Calculated properties

formula  space group  system  method  remark  result  expt.
MgGe2Bi2  I41/amd  -  r2SCAN+rVV10  -  calculated density 6.18 g/cm³; energy above the convex hull of competing phases 227 meV/atom; E_coh per atom 2.88 eV per atom; electronic DOS g(EF) 0.21 per eV per atom  -
AlHfVO6  P2_1/c  -  DFT (r2SCAN)  -  formation energy per atom -3.09 eV per atom  -
Mg3ScAlN4  P6_3mc  -  DFT (r2SCAN)  -  V/N 11.4 A^3/atom  -
MgMnTe2  P3m1  -  hybrid DFT (HSE06)  -  calculated Eg 2.52 eV  -
K2V2S5  C2/c  u: 7.0, double counting: following, bands: r2scan, kelvin: 600  r2SCAN+DMFT at 600 K with U = 7 eV  -  smaller of the magnetic-ion shares of the valence and conduction band edge states in DMFT, taken as 0 when no gap exists or a wide band sets it 0.00 %  -
Hf3O5  C2/m  -  DFT (r2SCAN)  -  V/N 13.3 A^3/atom  -
MnPdF4  R-3  -  r2SCAN+U+rVV10  -  largest atom-resolved magnetic moment 4.26 μ_B; spontaneous magnetization 0.00 T; energy by which FM order is favored over the best competing order -59 meV per magnetic atom  -
Ni3CoO4  I4/mmm  (001) surface plane  DFT (r2SCAN)  -  specific surface energy 1.07 J m-2  -
La4CuP4O  Cm  -  r2SCAN+rVV10  -  calculated density 5.41 g/cm³; E_coh per atom 5.64 eV per atom; electronic DOS g(EF) 0.043 per eV per atom  -
SrGa2BiAs  C2/m  -  r2SCAN+rVV10  -  V/N 27.5 A^3/atom  -
monoclinic silver(II) oxide  -  -  DFT (r2SCAN)  -  bulk modulus B 76 GPa  -
Ni2Pd2Pt  R-3m  -  DFT (r2SCAN)  -  formation energy per atom -0.05 eV per atom  -
Cr2Nb3O10  P4_2/mnm  -  r2SCAN+U  -  G 112 GPa; Young's modulus 290 GPa  -
PbSi6  P-3m1  -  DFT (r2SCAN)  -  V/N 22.1 A^3/atom  -
V4Mn  I4/m  -  DFT (r2SCAN)  the magnetic order is undecided  largest atom-resolved magnetic moment 0.54 μ_B; spontaneous magnetization 0.15 T; absolute spin polarisation at the Fermi level 24 %; energy by which FM order is favored over the best competing order -1 meV per magnetic atom  -
Ag4TaSb3O12  R3m  -  hybrid DFT (HSE06)  -  calculated min. direct gap 2.37 eV  -
TaNi3CuZn2Ga  P4/nmm  -  DFT (r2SCAN)  -  formation energy per atom -0.27 eV per atom  -
BaTi4Cu2  P6_3/mmc  -  DFT (r2SCAN)  -  V/N 22.1 A^3/atom  -
Mn7As3  P4/nmm  -  r2SCAN+rVV10  -  formation energy per atom -0.34 eV per atom  -
Ti2Ni3Bi3  P4/mmm  -  r2SCAN+rVV10  the magnetic order is undecided  magnetization M 0.00 μB per atom  -
Ag3SbO3  P-31m  -  r2SCAN+rVV10  -  formation energy per atom -0.80 eV per atom  -
Cr6C  Pmmm  -  DFT (r2SCAN)  -  V/N 11.9 A^3/atom  -
Fe2P  P-62m  -  DFT (r2SCAN)  -  (BH)max upper limit (r2SCAN, self-consistent) 247 kJ/m³; magnetic polarization (J = μ_0M) from r2SCAN 1.12 T  -
vanadium pentoxide  Pnma  -  G0W0 with the Bethe-Salpeter equation (from r2SCAN)  estimated for the indirect exciton, with the direct one at 2.63 eV  calculated optical gap E_opt from G_0W_0 plus the Bethe-Salpeter equation 2.48 eV  V2O5 (Pmmn): band gap 2.06 eV (powder, diffuse reflectance)
BaAl2Si2  Cmcm  -  DFT (r2SCAN)  -  magnetization M 0.00 μB per atom  -
Be8SiB4  R3m  -  hybrid DFT (HSE06)  -  calculated min. direct gap 0.14 eV  -
ordered Na0.5Li1.5HgO2  C222  -  hybrid DFT (HSE06)  -  calculated min. direct gap 4.44 eV  -
hexagonal pentaniobium trisilicide  -  -  DFT (r2SCAN)  -  magnetization M 0.00 μB per atom  -
RhNb2O7  P42/mnm  -  r2SCAN+rVV10  the magnetic order is undecided  largest atom-resolved magnetic moment 0.47 μ_B; spontaneous magnetization 0.10 T; absolute spin polarisation at the Fermi level 82 %; energy by which FM order is favored over the best competing order 0.0 meV per magnetic atom  -
Lu2MgTaO5N  P21  -  r2SCANh  -  V/N 11.2 A^3/atom  -
MnAl3N4  Cm  (110) surface  DFT (r2SCAN)  -  specific surface energy 2.04 J m-2  -
YNbF6  P42/mcm  -  DFT (r2SCAN)  the magnetic order is undecided  largest atom-resolved magnetic moment 1.02 μ_B; spontaneous magnetization 0.00 T; energy by which FM order is favored over the best competing order 0.0 meV per magnetic atom  -